DFT results

Formula & Symmetry & System & measured & Theory & Result \\
\hline
monoclinic PdPtSi$_{2}$ & P2$_{1}$/m & - & - & r²SCAN & ΔH$_{f}$ -0.61 eV atom⁻¹ \\
orthorhombic ordered Hf$_{0.875}$Ti$_{0.125}$SnO$_{4}$ & Fmmm & - & - & r2SCANh & V/N 12.1 Å³ per atom \\
monoclinic Ca$_{2}$RhZn & P2$_{1}$/m & - & - & r²SCAN & calculated band gap 0.00 eV \\
urusovite (AlAsCuO$_{5}$) & - & (011) facet & - & r²SCAN & surface energy 0.83 J m-2 \\
orthorhombic Ga$_{2}$Si$_{2}$Sr$_{3}$ (001) & Immm & - & - & r²SCAN & surface energy 0.44 J m-2 \\
monoclinic ordered Cd$_{0.0625}$Zn$_{1.9375}$OSe (310) & C2 & - & - & r²SCAN & surface energy 0.63 J m-2 \\
monoclinic ordered ZnSiAs$_{1.5}$P$_{0.5}$ & C2 & - & - & the study of doping limits (r2SCAN, against HSE06's band edges) & E$_{CBM}$ − E$_{pin}$ for n-type doping 0.32 eV; VBM-referenced Fermi energy at the hole-doping limit -0.28 eV \\
hexagonal C40 Si$_{2}$Ti & - & - & Si2Ti (Fddd): density = 4.08 g/cm³ (X-ray density, X-ray diffraction) & r²SCAN & crystal density 4.12 g/cm^3; E$_{hull}$ (compound itself excluded from the hull) 38 meV atom⁻¹; crystal binding energy relative to isolated atoms 5.18 eV atom⁻¹; density of states at the Fermi level 0.39 per eV per atom \\
HgInPSe & R3m & (11-20) surface & - & r2SCAN+rVV10 & VBM depth below vacuum 5.53 eV \\
AuGa & Pnma & - & - & GGA-PBEsol & K$_{0}$ 108 GPa \\
orthorhombic CrInO$_{4}$ & Cmmm & - & - & r2SCAN+U & shear modulus 83 GPa; Young's modulus E 219 GPa \\
trigonal Na$_{4}$O$_{12}$Ti$_{5}$ & P$\bar{3}$ & - & Na4O12Ti5 (P3): volume = 11.15 Å³/atom (295 K, diffraction) & r²SCAN & V/N 11.1 Å³ per atom \\
Ba4Sb4Te11 & Pnnm & - & - & HSE & calculated band gap 1.12 eV \\
trigonal Ag$_{2}$BaS$_{4}$Sn & P3$_{1}$21 & - & - & the study of doping limits (r2SCAN, against HSE06's band edges) & VBM-referenced Fermi energy at the hole-doping limit -0.31 eV \\
cubic Ir$_{3}$TaTi$_{4}$ & Im$\bar{3}$m & - & - & r²SCAN & shear modulus 81 GPa; Young's modulus E 216 GPa \\
tetragonal AgInTe$_{2}$ & I$\bar{4}$2d & - & volume = 33.02 Å³/atom (diffraction) & r2SCAN+rVV10 & V/N 33.4 Å³ per atom \\